Simulation summary

At the PET-OMAD-S (machine-learned potential) level, β-Sn in I4₁/amd, No. 141 shows an atomic volume of 27 Å3/atom. As measured, it has a volume of 27.05 Å³/atom (diffraction).

According to DFT-LDA, Au₃LiY₄ in P4/mmm, No. 123 has an atomic volume of 22 Å3/atom.

According to BEEF-vdW, Cd₂Pd₂Sc in C2/m, No. 12 has an atomic volume of 19 Å3/atom.

According to DFT-LDA, MgPd₅ in Cmmm, No. 65 has an atomic volume of 14 Å3/atom.

At the HSE06+D3(BJ) level, Cl₂F₂La₂Se in R3̄m, No. 166 (-1.2% uniaxial strain along [1-100]) shows an atomic volume of 22 Å3/atom.

At the DFT-LDA level, ordered Sn₀.₂₅Ge₀.₇₅ in P4̄m2, No. 115 shows an atomic volume of 26 Å3/atom.

According to SevenNet-0 (machine-learned potential), Ag₅Pt in Cmmm, No. 65 has an atomic volume of 18 Å3/atom.

According to GFN1-xTB (tight binding), lonsdaleite (C) in P6₃/mmc, No. 194 (started as lonsdaleite) has an atomic volume of 6 Å3/atom. In the lab, it shows a volume of 5.56 Å³/atom (diffraction).

According to r2SCAN meta-GGA, TaC in P-62m has an atomic volume of 12 Å3/atom. Experimentally, TaC (Fm-3m) has a volume of 11.04 Å³/atom (diffraction).

According to DFT (PBEsol), AlBiIn₄P₄ in Imm2, No. 44 has an atomic volume of 26 Å3/atom.

At the optB88-vdW level, K2PtF4Cl2 in I4/mmm shows an atomic volume of 19 Å3/atom.

At the r2SCAN meta-GGA level, AgCd₂Sc in Fm3̄m, No. 225 (-0.8% biaxial strain in the (111) plane) shows an atomic volume of 19 Å3/atom.

According to HSE06 hybrid DFT, MgRh₂W in Cmmm, No. 65 has an atomic volume of 15 Å3/atom.

According to DFT (PBEsol), MgPd₆Sc in P4/mmm, No. 123 has an atomic volume of 15 Å3/atom.

At the PET-OMat-S (machine-learned potential) level, Co₅Ni₂Pt in I4/mmm, No. 139 shows an atomic volume of 12 Å3/atom.

At the HSE06 hybrid DFT level, tetragonal zircon BiO₄V in I4₁/amd, No. 141 shows an atomic volume of 14 Å3/atom. Experimentally, it has a volume of 14.63 Å³/atom (diffraction).

According to DFT-LDA, SrPbS2 in R-3m has an atomic volume of 26 Å3/atom.

According to rVV10, Pb₂SSc₂Te₄ in R3m, No. 160 has an atomic volume of 32 Å3/atom.

According to MS2, Al₃Ge₂NiY₃ in P6̄2m, No. 189 has an atomic volume of 19 Å3/atom. Experimentally, Al3Ge2NiY3 (P-62m) has a volume of 19.31 Å³/atom (diffraction).

At the r²SCAN+SOC level, Ag₂BaCaSn₂ in Imm2, No. 44 (-2.25% biaxial strain in the (100) plane) shows an atomic volume of 27 Å3/atom.

At the DFT (PBEsol) level, tetragonal PtS (+1% uniaxial strain along [100]) shows an atomic volume of 18 Å3/atom. Measurements on unstrained PtS (P42/mmc) find a volume of 18.36 Å³/atom (diffraction).

According to HSE06 hybrid DFT, CdGaInSe₂Te₂ in C2, No. 5 has an atomic volume of 32 Å3/atom.

At the optB88-vdW level, MoRuCu in I4mm shows an atomic volume of 14 Å3/atom.

At the BEEF-vdW level, NbPt₂Se₃Te₃ in P3m1, No. 156 shows an atomic volume of 26 Å3/atom.